First-principles data

wurtzite-derived Mg2SbN3 was studied in PBEsol+D3(BJ) (remark: doubtful: it includes the strain energy of another functional's geometry), where its formation energy per atom equals -0.61 eV/atom.
Within MS0, magnesium on the calcium site in Ca2SnO4 in Pbam, no. 55 (on 1 of 8 sublattice sites) (remark: doubtful: it includes the strain energy of another functional's geometry) is found to have a substitutional energy of 1.29 eV.
Hf3Cr3AsP2 in P-62m, no. 189 was studied in HSE06, where its density of states within about 0.4 eV of the Fermi energy equals 0.502 states/eV per atom and its mixing enthalpy with respect to P-62m HfCrP and P-62m HfCrAs equals 36.32 meV/atom.
The (010) surface plane of Hf6C5O in C2/m, no. 12 (9.8 Å thick film) was studied in r2SCAN+D3(BJ)-ATM (remark: doubtful), where its density of states within about 0.2 eV of the Fermi energy equals 0.334 states/eV per atom.
The (110) surface plane of Zr3Fe in P4/mmm, no. 123 (4.5 Å thick film) was studied in PBEsol, where its density of states within about 0.2 eV of the Fermi energy equals 1.383 states/eV per atom and its spin polarization near the Fermi level equals -0.25 %.
The (010) surface plane of MnNi5 in Cmmm, no. 65 (10.5 Å thick film) was studied in HSEsol, where its density of states within about 0.2 eV of the Fermi energy equals 0.265 states/eV per atom, its spin polarization near the Fermi level equals -18.11 % and its largest local magnetic moment (spin contribution) equals 3.761 μB.
Within MACE-MPA-0 (machine-learned potential), rhenium on the vanadium site in A15 V3Ge (on 1 of 24 sublattice sites) is found to have a substitutional energy of 0.25 eV.
Within PET-MAD-S 1.6+D3(BJ) (machine-learned potential), In2Ga2BAs5 in I-4m2, no. 119 is found to have a C44 of 47.23 GPa, a Poisson's ratio (Hill) of 0.275, a H_V (empirical estimate) of 5.699 GPa, an aggregate compressional wave velocity V_P of 4.671 km/s, a speed of sound (shear waves, polycrystal) of 2.603 km/s and an elastic Debye temperature θ_D of 305.7 K.
Within r2SCAN, the (100) surface plane of CdHgZnS3 in P2_1, no. 4 (6.0 Å thick film) is found to have an E_vac − E_VBM of 6.07 eV.
Within PBEsol, manganese on the cobalt site (site 2 of 2) in MoCo6Al in P-6m2, no. 187 (on 1 of 18 sublattice sites) is found to have a density of states within about 0.4 eV of the Fermi energy of 1.286 states/eV per atom, a spin polarization near the Fermi level of -4.49 %, a net spin magnetization integrated over the cell of 5.442 μB and a largest local magnetic moment (spin contribution) of 1.989 μB.
Lanthanum on the calcium site (next to 6 As and 6 Cu) in Ca3Cu2Ni2As4 in P-3m1, no. 164 (on 1 of 9 sublattice sites) was studied in BEEF-vdW (remark: doubtful: it includes the strain energy of another functional's geometry), where its substitutional energy equals -0.50 eV.
The (10-10) surface plane of WTiC2 in P31m, no. 157 (5.9 Å thick film) was studied in TM (remark: doubtful: it includes the strain energy of another functional's geometry), where its γ_surf equals 2.55 J m⁻².
A neutral nickel antisite on the gallium site (4-fold site) in Y2Ni4Ga3Si in P-4m2, no. 115 (relative to the pure elements, supercell of 30 atoms) was studied in r2SCAN+rVV10, where its E_form equals 0.98 eV.
FrYS2 in R-3m was studied in r2SCAN, where its C44 equals 24.71 GPa, its Poisson's ratio (Hill) equals 0.248, its aggregate compressional wave velocity V_P equals 3.941 km/s, its speed of sound (shear waves, polycrystal) equals 2.281 km/s and its elastic Debye temperature θ_D equals 242.7 K.
The (0001) surface of hexagonal Gd2O3 in P-3m1 (5.8 Å film) was studied in rigid-ion Morse (force field), where its γ_surf equals 0.55 J m⁻².
Ag7In in Fm-3m, no. 225 was studied in r2SCAN, where its density of states within about 0.4 eV of the Fermi energy equals 0.230 states/eV per atom.
A neutral vacancy on the sulfur sublattice (next to 1 Re and 2 Ta) in a sheet of TaMoReS6 (relative to the pure elements, supercell of 27 atoms) was studied in PBEsol, where its E_form equals 2.79 eV.
The (11-20) surface of KYO2 in P63/mmc (8.6 Å film) was studied in HSE06, where its theoretical min. direct gap equals 2.989 eV.
The (001) surface of NiCuAl in Cmcm (3.8 Å film) was studied in LDA, where its theoretical band gap equals 0.00 eV.
Within HSE06, RbSbS2 in P-1, no. 2 is found to have a unit-cell edge length a of 6.674 Å, a unit cell dimension b of 6.629 Å and a lattice parameter c of 12.19 Å. Measurements on it find a = 6.473, b = 6.473 Å (experimental cell quoted from the ICSD, on the paper's own axes).
Within HSE06, silver on the rhodium site (6-fold site) in Yb4Rh7Sb6 in Im-3m, no. 229 (on 1 of 14 sublattice sites) is found to have a density of states within about 0.4 eV of the Fermi energy of 0.261 states/eV per atom.
The (100) surface plane of HfNbAg in P4/nmm, no. 129 (5.1 Å thick film) was studied in HSEsol, where its workfunction equals 3.71 eV.
A neutral vacancy on the gallium sublattice (site 3 of 4) in YCu4Ga8 in C2/m, no. 12 (relative to the pure elements, supercell of 26 atoms) was studied in r2SCAN, where its E_form equals -0.01 eV.
A (110)-oriented slab of FrTlCl3 (thickness of about 8 Å, with substitution of the outermost Cl by F) was studied in PBEsol, where its E_vac − E_VBM equals 6.04 eV.
Rhenium on the tantalum site in alpha-Ta2C in P-3m1, no. 164 (on 1 of 18 sublattice sites) was studied in PBEsol, where its density of states within about 0.4 eV of the Fermi energy equals 0.312 states/eV per atom.
Zinc on the silver site in Pt3Ag in I4/mmm, no. 139 (on 1 of 8 sublattice sites) was studied in BEEF-vdW, where its substitutional energy equals -1.33 eV.
infinite-layer SrCuO2 in P4/mmm was studied in PET-OMAD-S (machine-learned potential), where its shear modulus (VRH average) equals 65.63 GPa, its VRH Young's modulus equals 166.4 GPa, its C11 equals 258.6 GPa, its C12 equals 125.8 GPa, its C13 equals 47.67 GPa and its C33 equals 168.9 GPa.
Within r2SCAN+SOC, gold on the palladium site in Ta3Pd2 in I4/mmm, no. 139 (5.56% Au substitution) is found to have a density of states within about 0.4 eV of the Fermi energy of 0.686 states/eV per atom.
Within PBEsol, the (11-20) surface plane of CaScB4 in P6/mmm, no. 191 (7.9 Å thick film) is found to have a density of states within about 0.2 eV of the Fermi energy of 0.352 states/eV per atom.
Within SevenNet-0 (machine-learned potential), I substituting for S (site 2 of 2) in MgZnS2 in Pna21 (1 in 16) is found to have a substitutional energy of 0.90 eV.
Within r2SCAN+D3(BJ), Bi4Se3SCl4 in Pm, no. 6 is found to have a theoretical band gap of 2.03 eV.
NiSn2 in I4/mcm, no. 140 was studied in PBEsol, where its V/N equals 18.5 A^3/atom.